DFT results

* B11 ZrAg in P4/nmm: DFT (PBEsol) average volume per atom 19.4 Å^3/atom [measured: volume = 19.85 Å³/atom (diffraction)]
* TiPt3Si4 in Pm: DFT (PBE) average volume per atom 15.5 Å^3/atom
* AlB2-type YB2: r2SCAN meta-GGA average volume per atom 12.1 Å^3/atom [measured: volume = 11.98 Å³/atom (diffraction)]
* W2S3Se in P3m1, +1% uniaxial strain along [11-20]: PBE+D3(BJ) average volume per atom 18.1 Å^3/atom
* HgBa2Ca2Pd3O8 in P4/mmm: DFT (PBEsol) average volume per atom 15.7 Å^3/atom
* half-Heusler YPtSb: SevenNet-0 (machine-learned potential) average volume per atom 24.2 Å^3/atom [measured: volume = 23.05 Å³/atom (diffraction)]
* MgCd3Zn2Te6 in P3m1, +2% biaxial strain in the (0001) plane: SevenNet-l3i5+D3(BJ) (machine-learned potential) average volume per atom 33.1 Å^3/atom
* TiSi2O6 in C222, +1.5% biaxial strain in the (001) plane: DFT (PBEsol) average volume per atom 15.9 Å^3/atom
* chalcopyrite CuInSe2 in I-42d: r2SCAN meta-GGA average volume per atom 24.6 Å^3/atom [measured: volume = 24.30 Å³/atom (293 K, diffraction)]
* Ca2TlTaO6 in P4/mmm: DFT (PBE) average volume per atom 14.4 Å^3/atom
* Zr2Ta3C5 in C2/m, +2.25% biaxial strain in the (001) plane: DFT (PBEsol) average volume per atom 12.0 Å^3/atom
* Hf3ZrS6Se2 in Pm, +4.5% biaxial strain in the (001) plane: PBE+D3(BJ) average volume per atom 23.9 Å^3/atom